First-principles data

rVV10 gives NbSe2IBr [P-1] an enthalpy of formation of -0.8 eV atom⁻¹.
r²SCAN predicts that Pt6MoNb [P-6m2] has an enthalpy of formation of -0.5 eV atom⁻¹.
PBEsol gives Cs2SeI4 [I4/mmm] (+3% biaxial strain in the (001) plane) (remark: without LO-TO splitting) a maximum zone-center phonon frequency (no LO-TO splitting) of 150 cm⁻¹.
PBEsol gives AlSr2O3H [I4mm] (pressurized to 6 GPa) an atomic volume of 12 Å³/atom.
PET-OMat-S (machine-learned potential) gives In3BP4 [Amm2] an atomic volume of 22 Å³/atom.
rSCAN gives Al2MnV [F-43m] an enthalpy of formation of -0.2 eV atom⁻¹.
r²SCAN predicts that InBNP [R3m] (remark: doubtful: the gap is so narrow that the bands may be inverted) has a hole effective mass (harmonic mean over directions) of 0.238 mₑ.
r2SCAN-L predicts that Ga2CaSiN4 [I-42m] (pressurized to 12 GPa) has an atomic volume of 11 Å³/atom.
MS1 predicts that In6N2AsPSb2 [Cm] has an electronic DOS in a window of about ±0.4 eV centered on the Fermi energy of 0.167 states/eV per atom.
HSE06 gives RhIrCa [Imma] (lattice fixed to that of SrIrRh) an electronic DOS in a window of about ±0.2 eV centered on the Fermi energy of 0.556 states/eV per atom.
r2SCAN+D4 predicts that K2ZnSe2 [Ibam] has a calculated direct gap E_g,dir of 2.728 eV. When it is measured, the band gap is 3.4 eV (powder, diffuse reflectance).
LDA predicts that Na2Ag2TiSe4 [C222] (remark: doubtful: it includes the strain energy of another functional's geometry) has an enthalpy of formation of -0.7 eV atom⁻¹.
MACE-MPA-0 (machine-learned potential) gives AgGaTe2 [I-42d] (-1.5% uniaxial strain along [110]) an energy difference ΔE with respect to the unstrained lattice of 0.895 meV/atom and a stress along the uniaxial loading direction (positive for tension) of -0.602 GPa.
LDA gives Rh3W [P6_3/mmc] an enthalpy of formation of -0.3 eV atom⁻¹.
HSE06 gives GeTiN2O [I4mm] a calculated energy gap of 1.8 eV.
LDA predicts that Ti6Ga2P [P-62m] (remark: doubtful: it includes the strain energy of another functional's geometry) has an enthalpy of formation of -0.7 eV atom⁻¹.
r2SCAN+D3(BJ) predicts that Mg5InGa [P4/mmm] has an atomic volume of 22 Å³/atom.
PBEsol predicts that SnGeSi8C2 [Cm] has a calculated energy gap of 0.0 eV.
PET-OMat-S+D3(BJ) (machine-learned potential) gives Lu2H2ClI3 [P3m1] an atomic volume of 23 Å³/atom.
rev-vdW-DF2 gives Cd2SSe [Cm] an atomic volume of 28 Å³/atom.
rVV10 gives CS2 [Cmce] (at 1.5 GPa) (remark: without LO-TO splitting) a maximum zone-center phonon frequency (no LO-TO splitting) of 1508 cm⁻¹. In experiments on CS2 (Cmce) at ambient pressure, the highest zone-centre phonon is 1530 cm⁻¹ (ATR infrared).
PET-OMAD-S (machine-learned potential) predicts that In5NP4 [I-4] (remark: without LO-TO splitting) has a maximum zone-center phonon frequency (no LO-TO splitting) of 477 cm⁻¹.
r²SCAN predicts that Zn3CdRh2 [Cmmm] has an atomic volume of 14 Å³/atom.
r²SCAN gives NbHfZrN3 [P3m1] (under biaxial strain of -0.75% in the (0001) plane) an atomic volume of 11 Å³/atom.